Calculated properties

When an isolated sheet of ZrSe3 (P21/m, #11) (2 layers) is calculated with LDA, the CBM depth below vacuum is 5.1 eV. We ran r2SCAN on BiSbV2O8 (P422, #89) and found that its conduction-band effective mass is 0.86 mₑ. When Si-site In in ordered Si0.5Ge0.5 (P3m1, #156) (1 in 18) is calculated with r2SCAN, the cell length a is 3.927 Å, the c-axis length is 6.486 Å, the doped-site bond distance d_avg, averaged over the 4 nearest neighbours is 2.551 Å and the volumetric strain based on volume per atom is 1.613 %. We ran r2SCAN on a neutral Al-on-Ga antisite in AlGaN2 (P3m1) (36-atom cell, from the pure elements) (remark: doubtful: it includes the strain energy of another functional's geometry) and found that its ΔEf is -2.1 eV. When CsYCdN2 (P-4m2) is calculated with PBE0@PBE, the calculated energy band gap is 1.8 eV. When the LiSnSb(100) surface (Cmc21, #36) (4.3 Å film) is calculated with PET-OMat-S (machine-learned potential), the surface formation energy is 0.3 J/m^2. When the CaPd2P2(100) surface (I4/mmm, #139) (4.1 Å film) is calculated with PBE (remark: doubtful), the work function φ is 3.8 eV. When the (010) surface of AlTaO4 (Pbcn) (16.9 Å film) is calculated with HSE06@PBE, the ionization potential (IP) is 8.4 eV. When the (11-20) surface of InGaBAs3 (P3m1) (7.8 Å film) is calculated with PBEsol, the CBM depth below vacuum is 4.3 eV. When P substituting for C in Hf2CH (R-3m) (1 in 7) is calculated with PBEsol, the density of states within about 0.4 eV of the Fermi energy is 0.439 states/eV per atom. When boehmite (HAlO2) (Cmc21, #36) is calculated with PBE+D3, the average volume per atom is 8 Å3/atom. When it is measured, the volume is 8.16 Å³/atom (diffraction). When ordered Sn0.25Si0.25Ge0.5O2 (Imm2, #44) is calculated with TPSS, the harmonic average of the effective mass of holes over crystal directions is 1.334 mₑ and the mixing enthalpy with respect to I41md SiGeO4 and I41md SnGeO4 is 37.96 meV atom⁻¹. When PdSe2 (Pa-3, #205) is calculated with PBEsol, the density of states within about 0.4 eV of the Fermi energy is 0.574 states/eV per atom. We ran PBE on ordered K0.5Rb0.5Mg2AsS (C222, #21) and found that its average volume per atom is 31 Å3/atom. When an isolated sheet of InGa5Te6 (Cm, #8) (1 layer) is calculated with MACE-MPA-0 (machine-learned potential) (remark: doubtful: it includes the strain energy of another functional's geometry), the heat of formation is -0.4 eV per atom. We ran rVV10 on Al substituting for Zr (next to 3 S and 3 Se) in ZrSSe (P1) (1 in 12) and found that its cell length a is 6.495 Å, its lattice constant b is 7.074 Å, its c-axis length is 7.062 Å, its doped-site bond distance d_avg, averaged over the 6 nearest neighbours is 2.556 Å and its volumetric strain based on volume per atom is -1.364 %.